DFT results

Q: What does PET-OMat-S (machine-learned potential) give for In3PAsSb (Cm)?
A: The atomic volume is 30.7 Å^3/atom.

Q: What does PBEsol give for MgHg₃ZnTe₅ (R3m, #160)?
A: The atomic volume is 32.9 Å^3/atom.

Task: estimate the MACE-MPA-0 (machine-learned potential) result for Na₂SnGeTe₄ (Fmm2, #42).
Answer: atomic volume 38.9 Å^3/atom

Q: What does r2SCAN give for HgHfPd (P4/nmm, #129)?
A: The atomic volume is 19.4 Å^3/atom.

Q: What does HSE06 give for chalcopyrite AgGaSe2 (I-42d)?
A: The atomic volume is 25.1 Å^3/atom.
Experiment gives it a volume of 24.42 Å³/atom (diffraction).

Task: estimate the PET-OMAD-S+D3(BJ) (machine-learned potential) result for RbYSSe (R3m).
Answer: atomic volume 26.7 Å^3/atom

Task: estimate the AM05 result for Pt2Cu3 (C2/m).
Answer: atomic volume 12.9 Å^3/atom

Task: estimate the PET-OMAD-S (machine-learned potential) result for LaRu₂Ga₂C (P4/mmm, #123).
Answer: atomic volume 15.6 Å^3/atom

Q: What does LDA give for AlB2-type TiB₂ (P6/mmm, #191)?
A: The atomic volume is 8.2 Å^3/atom.
In experiments on it, the volume is 8.55 Å³/atom (diffraction).

Task: estimate the r2SCAN-L result for Mg3CdO4 (P-6m2).
Answer: atomic volume 12.4 Å^3/atom

Task: estimate the r2SCAN+SOC result for Sc₃MgAg₂ (P4/mmm, #123).
Answer: atomic volume 21.0 Å^3/atom

Task: estimate the r2SCAN+D4 result for La₂SeSCl₂ (Pmn2₁, #31).
Answer: atomic volume 24.5 Å^3/atom

Q: What does r2SCAN give for CdPbSb2 (I-42d)?
A: The atomic volume is 36.6 Å^3/atom.

Q: What does LDA give for Al₃PAs₂ (I-4m2, #119) (-0.8% biaxial strain in the (110) plane)?
A: The atomic volume is 21.4 Å^3/atom.

Q: What does r2SCAN+SOC give for Ta2Li (P21/m) (at 10 GPa)?
A: The atomic volume is 16.0 Å^3/atom.

Task: estimate the rev-vdW-DF2 result for SnPtS₄ (P3m1, #156) (1 + 1 superlattice).
Answer: atomic volume 21.1 Å^3/atom

Task: estimate the LDA result for RbAu₂AsSe₄ (I222, #23) (at 1.5 GPa) (remark: doubtful: it relaxed to a cell whose proportions differ from the given one's by over 8%).
Answer: atomic volume 25.4 Å^3/atom

Q: What does GFN1-xTB (tight binding) give for InGa₃P₄ (P3m1, #156) (-1.2% biaxial strain in the (10-10) plane)?
A: The atomic volume is 22.8 Å^3/atom.

Q: What does PET-OMat-S (machine-learned potential) give for La2O2Te (I4/mmm) (+2.25% uniaxial strain along [110])?
A: The atomic volume is 22.9 Å^3/atom.
When unstrained La2O2Te (I4/mmm) is measured, the volume is 22.13 Å³/atom (diffraction).

Q: What does r2SCAN give for HfZr₂GeC₄ (P3m1, #156)?
A: The atomic volume is 15.3 Å^3/atom.

Task: estimate the HSE06 result for CaMnF₆ (R-3, #148) (-1.5% uniaxial strain along [0001]).
Answer: atomic volume 15.7 Å^3/atom

Q: What does LDA give for SrPd₂SiAs (I4mm, #107)?
A: The atomic volume is 18.2 Å^3/atom.

Task: estimate the PBEsol result for Re₃C (P-6m2, #187).
Answer: atomic volume 12.2 Å^3/atom

Q: What does PBEsol give for RbZnGaBr₆ (P312, #149)?
A: The atomic volume is 32.6 Å^3/atom.